Simulation summary

* gamma-CuTi-type TiAg: r²SCAN volume per atom 17.1 Å³/atom [measured: TiAg (P4/mmm): volume 17.17 Å³/atom (diffraction)]
* PdS2Cl6 (space group P-1): rVV10 volume per atom 25.2 Å³/atom
* Na2TlPSe4 (space group I-42m), at 4 GPa: PBEsol volume per atom 23.8 Å³/atom
* gallium aluminum nitride (GaAlN2) (space group R-3m), +1.5% [0001] uniaxial strain: SCAN+rVV10 volume per atom 8.9 Å³/atom
* HfPb2GeO8 (space group Cmm2): PBEsol volume per atom 12.4 Å³/atom
* Mg3CdSe2Te2 (space group R3m): PET-MAD-S 1.6 (machine-learned potential) volume per atom 30.4 Å³/atom
* c-zirconium(IV) nitride (space group I-43d), (110)-plane biaxial strain: +1%: AM05 volume per atom 10.9 Å³/atom [measured: unstrained Zr3N4 (I-43d): volume 10.94 Å³/atom (diffraction)]
* intermetallic MoTaW4 (space group Cmmm): PBEsol volume per atom 15.9 Å³/atom
* barium platinum zinc germanide (BaPtZnGe2) (space group I-4m2): LDA volume per atom 20.2 Å³/atom
* YOs2P2 (space group I4/mmm): HSE06 volume per atom 15.6 Å³/atom
* Pb3Hg5S6Se2 (space group P3m1): HISS volume per atom 29.5 Å³/atom
* strontium orthogermanate (space group Ama2): r2SCAN+D3(BJ) volume per atom 15.3 Å³/atom
* AlB2-type titanium diboride (space group P6/mmm): PBEsol volume per atom 8.4 Å³/atom [measured: volume 8.59 Å³/atom (diffraction)]
* intermetallic FeNi5 (space group P-62m): HISS volume per atom 11.3 Å³/atom
* intermetallic Hf2CuPd (space group Fm-3m): PET-OMat-S (machine-learned potential) volume per atom 17.7 Å³/atom
* intermetallic TaNbBi2 (space group Pmm2), (010)-plane biaxial strain: +2%: r²SCAN volume per atom 23.3 Å³/atom
* intermetallic Ru4PtAl5 (space group P4/mmm): PET-OMat-S (machine-learned potential) volume per atom 13.7 Å³/atom
* Al2AsSb (space group C222): r²SCAN volume per atom 26.0 Å³/atom
* Sr2Ca2Zn2Bi3As (space group Cm): r2SCAN+D3(BJ)-ATM volume per atom 29.2 Å³/atom
* barium calcium hafnium oxide (Ba4Ca2HfO8) (space group I4/mmm): HSE06 volume per atom 19.0 Å³/atom
* TiMnPt2 (space group I4/mmm): HSE12s volume per atom 15.2 Å³/atom
* cadmium tin sulfide (Cd4SnS5) (space group I4/mmm), at 0.5 GPa: HSE06 volume per atom 21.0 Å³/atom
* Mg2ZnCdPt2O8 (space group Imm2): SevenNet-l3i5 (machine-learned potential) volume per atom 12.1 Å³/atom
* intermetallic TiNb4 (space group R-3m): MACE-MPA-0 (machine-learned potential) volume per atom 18.1 Å³/atom
* intermetallic AuPd (space group Pmmn): vdW-DF3-opt2 volume per atom 16.2 Å³/atom
* barium gallium silicide (BaGaSi) (space group Pmmm): optB88-vdW volume per atom 27.2 Å³/atom
* calcium cadmium copper arsenide (Ca3Cd2Cu2As4) (space group P-3m1): PET-MAD-S 1.6+D3(BJ) (machine-learned potential) volume per atom 21.2 Å³/atom
* Fe4Ni5 (space group I4/mmm): r²SCAN volume per atom 11.2 Å³/atom
* NaGaO2 (space group R-3m): r²SCAN volume per atom 10.2 Å³/atom [measured: NaGaO2 (Pna21): volume 13.12 Å³/atom (diffraction)]
* intermetallic Ag2ZnGa (space group I-4m2): SOGGA11 volume per atom 17.5 Å³/atom
* intermetallic W3Cr (space group Pm-3n): PBEsol volume per atom 14.8 Å³/atom
* SrPtAs2 (space group P2/m): optB88-vdW volume per atom 23.8 Å³/atom